La3CuO2S3 (Pnma): theory against experiment

Volume
- expt.: 19.20 Å³/atom (diffraction)
- calculated, r²SCAN+rVV10: 19.07 Å³/atom
- calculated, r²SCAN: 19.33 Å³/atom
- calculated, DFT-LDA: 18.12 Å³/atom
- calculated, GGA-PBE: 19.42 Å³/atom
- calculated, GGA-PBEsol: 18.58 Å³/atom
- calculated, HSE: 19.26 Å³/atom
- calculated, r²SCANh: 19.3 Å³/atom
- calculated, HSEsol: 18.69 Å³/atom
- calculated, optB86b-vdW: 18.92 Å³/atom
- calculated, AM05: 18.62 Å³/atom
- calculated, revPBE: 19.9 Å³/atom
- calculated, PBE0: 19.26 Å³/atom
- calculated, r²SCAN+D4: 19.12 Å³/atom
- calculated, MS2: 18.95 Å³/atom